Simulation summary

kagome-staircase Ni₃V₂O₈ by MS2 (remark: in its own antiferromagnetic order) => total magnetic moment per atom 0.00 μB per atom
PrNi5 [P6/mmm] by r2SCAN+D3 (remark: 4f moments left out) => total magnetic moment per atom 0.30 μB per atom
cubic Laves phase GdIr₂ by r2SCAN+D4 => total magnetic moment per atom 2.35 μB per atom [experiment: saturation moment per atom 2.3 μB (MgCu2 type, 0 K)]
monoclinic CuMnO₂ by PBE+U (remark: in its own antiferromagnetic order) => total magnetic moment per atom 0.00 μB per atom
rock-salt NbC [Fm-3m] by rev-vdW-DF2 => total magnetic moment per atom 0.00 μB per atom
SmRh₂ [Fd3̄m, cubic] by OFR2 (remark: 4f moments left out) => total magnetic moment per atom 0.00 μB per atom [experiment: saturation moment per atom 0.11 μB (polycrystal, 2 K, vibrating sample magnetometry at 5 T)]
L21 Ni₂MnGa by MS2 => total magnetic moment per atom 1.28 μB per atom [experiment: saturation moment per atom 1.05 μB]
roaldite (Fe₄N) by RPBE => total magnetic moment per atom 2.04 μB per atom [experiment: saturation moment per atom 1.76 μB (γ', low temperature)]